DFT results

- D03 Mn3Ga (space group Fm-3m): PBEsol (remark: not the ground state) net magnetic moment 0.74 μB/atom; vs expt.: Mn3Ga (cubic D0_3, Fm-3m): saturation moment per atom 0.133 μB (film, 300 K, on V-buffered MgO, possible atomic disorder)
- Cu2F6Sr (space group P-31m, trigonal), fixed SrNi2F6 cell: PBEsol net magnetic moment 0.22 μB/atom
- TiReSSe3 (space group P3m1): r²SCAN+D3(BJ)+SOC net magnetic moment 0.13 μB/atom
- Al4Co4TaTi (space group Cmmm, orthorhombic): r²SCAN net magnetic moment 0.64 μB/atom
- F6FeTa (space group Fm-3m, cubic), +2% strain along the [001] axis, no transverse cell relaxation: r²SCAN net magnetic moment 0.38 μB/atom
- Zn2VO4 (space group Fd-3m): LDA net magnetic moment 0.14 μB/atom
- CrF6Rb (space group R-3, rhombohedral), biaxial ε_∥ = -3.6%, (0001) plane: r²SCAN net magnetic moment 0.12 μB/atom
- CoMoN2 (space group P6_3mc, hexagonal): r²SCAN net magnetic moment 0.68 μB/atom
- FeLa2O6Zn (space group R-3, rhombohedral), external pressure of 15 GPa: PBEsol net magnetic moment 0.20 μB/atom
- TiAlO3 (space group R-3), +1% biaxial strain in the (0001) plane: PBEsol net magnetic moment 0.20 μB/atom
- L21 GaHfNi2, fixed TiNi2Ga cell: r²SCAN net magnetic moment 0.00 μB/atom
- D03-ordered triiron aluminide: LDA net magnetic moment 1.44 μB/atom; vs expt.: saturation moment per atom 1.3 μB
- CoCu5 (space group Cmmm, orthorhombic): HSE06 net magnetic moment 0.32 μB/atom
- manganese carbodiimide (MnCN2) (space group P-6m2, hexagonal), fixed FeCN2 cell: HSE06 net magnetic moment 0.00 μB/atom
- rhombohedral NiF3 (space group R-3c): r²SCAN+rVV10 net magnetic moment 0.25 μB/atom
- CoPd3 (space group P4/mmm), +2% biaxial strain in the (001) plane, other dimensions held: PBEsol+SOC net magnetic moment 0.73 μB/atom; vs expt.: unstrained CoPd3 (phase not stated): saturation moment per atom 0.85 μB (extrapolated to 0 K and infinite field, magnetic induction)
- Cu2Co2PtNi (space group P4/mmm): LDA net magnetic moment 0.65 μB/atom
- CoNNi2Pt (space group P4/mmm, tetragonal): vdW-DF-cx (remark: not the ground state) net magnetic moment 0.00 μB/atom
- CaF6InV (space group P312, trigonal): r²SCANh net magnetic moment 0.22 μB/atom
- Cr6ZnSi (space group P4/mmm): PBEsol+SOC (remark: doubtful) net magnetic moment 0.73 μB/atom
- NiAs-type chromium monosulfide, fixed NbS cell: r²SCAN net magnetic moment 1.95 μB/atom
- CrGa2O4 (space group P-3m1, trigonal): HSE06 net magnetic moment 0.51 μB/atom
- iron platinum (FePt) (space group Pmma, orthorhombic): r²SCAN+rVV10 net magnetic moment 0.00 μB/atom; vs expt.: FePt (P4/mmm): saturation moment per atom 1.7 μB (magnetization)
- B2 MnNi (space group Pm-3m, cubic), +4.5% strain along the [001] axis, no transverse cell relaxation: HSE06 net magnetic moment 2.50 μB/atom